Computed values

chalcopyrite CdGeAs2 (space group I-42d) by PBE+D3 → lattice constant a 5.976 Å, cell parameter along the c axis 11.296 Å [measured: a = 5.943, c = 11.217 Å (tetragonal)]
orthorhombic Sb2Se3 (space group Pnma) by BLYP (remark: it relaxed far from the starting structure) → lattice constant a 19.690 Å, lattice parameter b 4.136 Å, cell parameter along the c axis 11.587 Å [measured: a = 11.68 Å (300 K, on the paper's own axes)]
Ba3Sr2Ti5O15 (space group C2/m, monoclinic) by BLYP → lattice constant a 17.079 Å, lattice parameter b 5.698 Å, cell parameter along the c axis 6.980 Å, ∠(a, c) 105.80 deg
Ta4AlC3 (space group P63/mmc) by r2SCANh → lattice constant a 3.121 Å, cell parameter along the c axis 24.110 Å [measured: a = 3.09, c = 23.71 Å (β, 413 MAX phase)]
CeIn3 (space group Pm-3m) by r2SCAN+rVV10 → lattice constant a 4.666 Å [measured: a = 4.689 Å (powder, graphical extrapolation to 293 K, X-ray diffraction)]
L12 Fe3Pt by LAK → lattice constant a 3.813 Å [measured: a = 3.73 Å (L1_2 cubic)]
Eu2ZnGe2OS6 (space group P-42_1m, tetragonal) by BEEF-vdW → lattice constant a 9.515 Å, cell parameter along the c axis 6.244 Å [measured: a = 9.397, c = 6.159 Å (powder XRD)]
LaRh (space group Cmcm, orthorhombic) by r²SCAN → lattice constant a 3.968 Å, lattice parameter b 11.504 Å, cell parameter along the c axis 4.136 Å